Computed values

HSE gives CsKNiF6 (F-43m) a calculated electronic band gap of 4.24 eV.

GLLB-SC predicts that MgGeO3 (C2/m) (+1.5% uniaxial strain along [100]) has an average electron effective mass of 0.42 m_e.

GGA-PBEsol predicts that fcc Co has an electronic density of states near the Fermi level (within about 0.2 eV) of 1.143 states/eV per atom, an average Fermi velocity of 3.786 10⁵ m/s, a spin polarization ratio near the Fermi energy of -73.19 % and a maximum atom-resolved spin moment of 1.692 μ_B. Experiment gives Co (cubic close-packed (fcc), nanocrystalline, Fm-3m) an ordered moment of 1.8 μB (film, 21.6 nm, for Co, 300 K, SQUID magnetometry).

LDA gives B2 IrAl (uniaxial strain ε = -2% along [111]) a calculated electronic band gap of 0.00 eV.

GGA-PBEsol gives the titanium hafnium aluminum carbide Ti₃Hf₃Al₂C₄ (P3̄m1) a mean atomic volume of 13.8 Å³/atom.

GGA-PBEsol gives perovskite KNiF₃ (biaxial ε∥ = -0.8%, (001) plane) (remark: doubtful) a mean atomic volume of 12.2 Å³/atom.

GGA-PBE predicts that the potassium lanthanum zirconium oxide KLaZr₂O₆ (Amm2) (remark: doubtful: it includes the strain energy of another functional's geometry) has a formation energy per atom of -3.28 eV atom⁻¹.

GGA-PBE gives Hg2ZnTe3 (Imm2) (+1% uniaxial strain along [010]) a mean atomic volume of 34.4 Å³/atom.

MACE-MPA-0 (machine-learned potential) predicts that intermetallic Fe₂CoNi₉ (Cmmm) has a formation energy per atom of -0.05 eV atom⁻¹.

r²SCAN predicts that the copper indium gallium oxide Cu₂InGaO₄ (C2/m) (at p = 2.5 GPa) (remark: doubtful) has a harmonic mean of the directional hole effective masses of 2.884 m_e.

PET-OMat-S (machine-learned potential) predicts that 4H-SiC (P63mc) (at 12 GPa, started as P63mc (form 1)) has a mean atomic volume of 10.0 Å³/atom. As measured, SiC (R3m) at ambient pressure has a volume of 10.36 Å³/atom (diffraction).

GGA-PBE gives w-InN (uniaxial strain ε = -1.5% along [0001]) an avg. transverse strain εT of 0.403 %.

PET-OMAD-S (machine-learned potential) gives luzonite Ga3AlAs4 (P-43m) (at 2 GPa) a mean atomic volume of 22.1 Å³/atom.

GGA-PBE gives the zirconium niobium nitride Zr₂NbN₃ (Immm) (biaxial ε∥ = +2.4%, (001) plane) a mean atomic volume of 12.0 Å³/atom.

PBE+D4 gives Mg3CdZn4O8 (Pm) (-1% uniaxial strain along [001]) a harmonic mean of the directional hole effective masses of 0.672 m_e.

GGA-PBE gives the lithium germanide Li₃Ge (Fm3̄m) an elastic constant C44 of 42.96 GPa and a Poisson's ratio (Voigt–Reuss–Hill average) of 0.213.

MACE-MPA-0 (machine-learned potential) predicts that Al1 As3 Ga5 Sb3 (P3m1) has a mean atomic volume of 26.6 Å³/atom.

GGA-PBE gives InAlSb2 (R3m) (-3% uniaxial strain along [0001]) an a of 4.572 angstrom, a lattice parameter c of 21.59 angstrom, a ρ of 4.910 g/cm3, a nearest-neighbor distance averaged over all atoms of 2.715 angstrom, a d_min(Sb–first shell) of 2.652 angstrom and a maximum distance from Sb to its first-shell neighbors of 2.826 angstrom.

GGA-PBEsol gives intermetallic PdNi₂ (P3̄m1) (remark: doubtful) a net magnetization of 0.56 μB per atom.

optB88-vdW gives SrZn2N2 (P2/m) (-0.8% uniaxial strain along [100]) a calculated electronic band gap of 0.00 eV. When unstrained SrZn2N2 (P-3m1) is measured, the band gap is 1.6 eV (powder).

GGA-PBE gives SnGe2Te3 (P-3m1) a formation energy per atom of -0.14 eV atom⁻¹.

GGA-PBEsol predicts that TiO₂-II has an average electron effective mass of 1.94 m_e. Experiment gives TiO2 (anatase, I41/amd) an electron mass of 1 m_e (approximate).

LDA+U gives the lead zirconium hafnium oxide Pb₃ZrHf₂O₉ (Cm) (remark: doubtful) a harmonic mean of the directional hole effective masses of 0.852 m_e.

PET-OMAD-S (machine-learned potential) predicts that intermetallic Ag₆InPb (P4/mmm) has a K0 of 86 GPa.

PBEsol+SOC gives the iridium platinum germanide IrPtGe₂ (Pmn2₁) (biaxial ε∥ = +1.6%, (001) plane) an electronic density of states near the Fermi level (within about 0.2 eV) of 0.174 states/eV per atom.

GFN1-xTB (tight binding) gives hcp Rh (P63/mmc) (+0.8% uniaxial strain along [11-20]) a mean atomic volume of 14.4 Å³/atom. When unstrained Rh (Fm-3m) is measured, the volume is 13.75 Å³/atom (diffraction).

LDA+U predicts that C2 Fe1 Mn1 O6 (R3̄) (biaxial ε∥ = +3%, (0001) plane) has a maximum atom-resolved spin moment of 4.686 μ_B.

PW91 predicts that Bi1 Ge1 S4 Sb1 (I4̄m2) has a min. optical phonon freq. at Γ (imag. as negative) of -146.5 cm-1.

PET-MAD-S 1.6 (machine-learned potential) gives the scandium aluminum oxide ScAlO₃ (R3c) (biaxial ε∥ = -0.8%, (0001) plane) an E(ε) − E(0) of 2.030 meV atom⁻¹ and a mean biaxial stress (tension positive) of -4.134 GPa.

PET-OMAD-S (machine-learned potential) gives ε-CoSi (remark: without LO-TO splitting) a highest optical phonon frequency at Γ of 435 cm-1. When it is measured, the highest zone-centre phonon is 420 cm⁻¹ (single crystal, infrared reflectivity).

HSE06@PBE gives Hf3 N8 Si3 (Imm2) (at p = 8 GPa) a calculated electronic band gap of 2.80 eV.

GGA-PBEsol gives ZrMnSn2 (Pmm2) (no spin) an electronic density of states near the Fermi level (within about 0.4 eV) of 1.050 states/eV per atom.